Calculated properties

| Compound | Space group | System | Theory | Remark | Volume [A^3/atom] | experiment |
|---|---|---|---|---|---|---|
| TiNbRh6Pb4 | Cmmm | - | PET-MAD-S 1.6 (machine-learned potential) | doubtful: it relaxed to a cell whose proportions differ from the given one's by over 8% | 18 | - |
| HfIr2VO8 | C222 | - | PET-OMat-S (machine-learned potential) | - | 13 | - |
| Cs$_2$AuRhCl$_6$ | Fm$\bar{3}$m | - | r2SCAN | - | 26 | - |
| La$_4$N$_2$O$_3$ | C2/m | ε$_{biax}$ = +2.4% in the (001) plane | HSE06 | - | 20 | - |
| Pd8Sn3Pb | Pm | - | PET-OMat-S (machine-learned potential) | - | 18 | - |
| zinc blende CaAs | - | - | MS-PBEl | - | 40 | CaAs (P-62m): volume 26.39 Å³/atom (diffraction) |
| CaAuIn$_3$ | I4mm | - | HSE12+SOC | - | 25 | - |
| TiNbGe$_2$Si$_2$ | C2 | -2.4% uniaxial strain parallel to [010] | optB88-vdW | - | 16 | - |
| BaAu$_3$Ni$_2$ | P6/mmm | - | SG4 | - | 18 | - |
| CoPt2Cu2 | P-3m1 | - | PET-OMat-S (machine-learned potential) | - | 13 | - |
| magnesium dibromide | I$\bar{4}$2d | - | r2SCAN | - | 33 | - |
| Hf$_3$Si$_4$C$_2$Ge$_5$ | R3m | - | PET-OMAD-S (machine-learned potential) | - | 18 | - |